Compound	Space group	Theory	Remark	Result	measured
tetragonal Ba₃HfO₇Zr	I4mm	MACE-MPA-0 (machine-learned potential)	-	Hill shear modulus 65.21 GPa; Hill-averaged Young's modulus 166.2 GPa; stiffness matrix element C11 232.2 GPa; stiffness matrix element C12 64.99 GPa; stiffness matrix element C13 72.96 GPa; stiffness matrix element C33 218.6 GPa	-
Fe6PdNi	P4/mmm	EAM (force field)	doubtful: it relaxed to a cell whose proportions differ from the given one's by over 8%	Hill shear modulus 67.91 GPa; Hill-averaged Young's modulus 179.9 GPa; stiffness matrix element C11 293.2 GPa; stiffness matrix element C12 75.26 GPa; stiffness matrix element C13 148.4 GPa; stiffness matrix element C33 210.1 GPa	-
trigonal PdReS₂Se₂	P3m1	LDA	doubtful: it includes the strain energy of another functional's geometry	E_f -0.19 eV per atom	-
alpha-CsI₃Pb	-	PBEsol	-	volume 49.1 Å³/atom	CsI3Pb (Pnma): volume = 47.46 Å³/atom (295 K, diffraction)